Calculated properties

| Formula | Space group | Method | Average volume per atom [Å^3/atom] | observed |
|---|---|---|---|---|
| tetragonal Cs2MgH4 | I4/mmm, #139 | PBE | 20.2 | Cs2MgH4 (Pnma): volume = 23.59 Å³/atom (diffraction) |